DFT results

compound & symmetry & system & method & ΔH$_{f}$ [eV atom⁻¹] & measured \\
\hline
monoclinic ScHf$_{6}$N & C2/c & - & DFT-PBEsol & -0.51 & - \\
tetragonal La$_{2}$Ni$_{4}$SnSb$_{3}$ & P$\bar{4}$m2 & - & DFT-r2SCAN & -0.73 & - \\
orthorhombic Y$_{3}$PtGe$_{2}$ & Pnma & - & DFT-r2SCAN & -1.09 & - \\
Y3C2 & P-3m1 & - & r²SCAN+D4 & -0.43 & - \\
antifluorite Mg2Ge & Fm-3m & - & DFT-r2SCAN & -0.36 & formation enthalpy = -114 kJ/mol \\
rhombohedral Sc$_{3}$Zr$_{2}$N$_{4}$ & R$\bar{3}$m & - & DFT-r2SCAN & -1.87 & - \\
hexagonal Nb$_{2}$VAlB$_{8}$ & P6/mmm & - & DFT-r2SCAN & -0.58 & - \\
chalcopyrite CdSnAs$_{2}$ & I$\bar{4}$2d & - & HSE06+D3 & -0.13 & formation enthalpy = -60.7 kJ/mol \\
tetragonal Tm$_{5}$Rh$_{4}$Si$_{10}$ & P4/mbm & - & DFT-r2SCAN & -0.92 & - \\
rhombohedral RbYO$_{2}$ & R$\bar{3}$m & - & DFT-r2SCAN & -2.96 & - \\
tetragonal CeThCN & P4/mmm & - & DFT-r2SCAN & -1.03 & - \\
BaMnO4 & Pnma & - & DFT-r2SCAN & -2.21 & formation enthalpy = -282 kcal/mol, or -2.04 eV/atom \\
monoclinic Zr$_{2}$V$_{2}$FeCo & P2$_{1}$/m & - & DFT-r2SCAN & -0.12 & - \\
tetragonal Pd$_{4}$Cu$_{3}$Ge & I4/mmm & - & DFT-r2SCAN & -0.27 & - \\
SrLaNiRuO6 & Pc & - & DFT-r2SCAN & -2.32 & - \\
cubic EuPd$_{3}$B & Pm$\bar{3}$m & - & DFT-r2SCAN & -0.52 & - \\
monoclinic BaGdCl$_{5}$ & C2/c & - & DFT-r2SCAN & -2.76 & - \\
tetragonal Co$_{2}$MnGa & P4/mmm & - & DFT-r2SCAN & -0.18 & Co2MnGa (Fm-3m): formation enthalpy = -120 kJ/mol (powder, 298 K, high-temperature direct synthesis calorimetry) \\
orthorhombic Ca$_{2}$Cu$_{2}$Sn$_{3}$ & Cmcm & - & DFT-r2SCAN & -0.42 & - \\
V2GaC & P63/mmc & - & revTPSS & -0.61 & - \\
cubic Hf$_{2}$Ni$_{3}$Al$_{5}$ & Fm$\bar{3}$m & - & DFT-r2SCAN & -0.48 & - \\
Mg32SnC15 & Im-3m & - & r²SCANh & 0.20 & - \\
hexagonal CdAl$_{5}$ & P6/mmm & - & r²SCAN+rVV10 & 0.25 & - \\
rhombohedral Zr$_{16}$Mo$_{4}$C$_{19}$ & R3m & spin-restricted & DFT-r2SCAN & -0.80 & - \\
orthorhombic NbRhTe$_{5}$ & Cmcm & - & r²SCAN+rVV10 & -0.42 & - \\
orthorhombic HfGeTe$_{3}$ & Pnma & - & r²SCAN+rVV10 & -0.58 & - \\
orthorhombic RbLuZnS$_{3}$ & Cmcm & - & r²SCAN+rVV10 & -1.74 & - \\
orthorhombic Sc$_{5}$Ge$_{4}$ & Pnma & - & r²SCAN+rVV10 & -0.95 & - \\
orthorhombic HfTe$_{5}$ & Cmcm & - & DFT-r2SCAN & -0.52 & - \\
tetragonal Sc$_{4}$TiN$_{4}$ & I4/m & - & DFT-r2SCAN & -1.88 & - \\
monoclinic KBiO$_{2}$ & C2/c & - & DFT-HSE06 & -1.32 & - \\
Ba2MnRuO6 & R-3m & - & DFT-HSE06 & -2.08 & - \\